Calculated properties

* CdIn (space group Pmmn, orthorhombic), -3% biaxial strain in the (001) plane: DFT (PBEsol) volume 23 Å^3/atom
* SrInAlO4 (space group R3m): DFT (PBEsol) volume 13 Å^3/atom
* SnMoS₄ (space group P6̄m2, hexagonal), +3% uniaxial strain along [0001]: DFT-LDA volume 19 Å^3/atom
* HfMoN₂ (space group P6̄m2, hexagonal): DFT (PBEsol) volume 11 Å^3/atom
* Sn₄Ge₃ (space group C2/m, monoclinic), at 6 GPa: DFT (PBE) volume 23 Å^3/atom
* Pb₂ZnSSe₂ (space group Cm, monoclinic): DFT (PBE) volume 29 Å^3/atom
* GeSiO₄ (space group C2, monoclinic), -3% biaxial strain in the (001) plane: rigid-ion Morse (force field) volume 16 Å^3/atom
* MgInB₂C₂ (space group Pmm2, orthorhombic): PET-OMat-S (machine-learned potential) volume 12 Å^3/atom
* GeSi₂N₄ (space group Pm, monoclinic), -1% uniaxial strain along [010]: DFT-LDA volume 11 Å^3/atom
* GeBiSbTe4 (space group R-3m): rVV10 volume 33 Å^3/atom
* NaAgSe (space group P4/nmm, tetragonal), -0.75% biaxial strain in the (001) plane: MACE-MPA-0 (machine-learned potential) volume 22 Å^3/atom
* FeB-type YNi, +1.5% biaxial strain in the (100) plane: SevenNet-0 (machine-learned potential) volume 20 Å^3/atom; vs observed: unstrained YNi (Pnma): volume = 20.34 Å³/atom (diffraction)